Computed values

HSE06 on r2SCAN+rVV10 geometries run on layered perovskite Ca3Ti2O7 finished: computed band gap = 4.11 eV; vs measured: band gap 3.94 eV (single crystal, 300 K, optical absorption)
DFT-LDA run on rock salt Zn0.67Mg0.33O with uncompensated vacancies on 2.08% of the O sites, zero stress, one Zn32Mg16O47 special quasirandom structure (SQS) (remark: the same calculation in HSE06 missed its lab check) finished: computed band gap (counting any defect levels) = 1.47 eV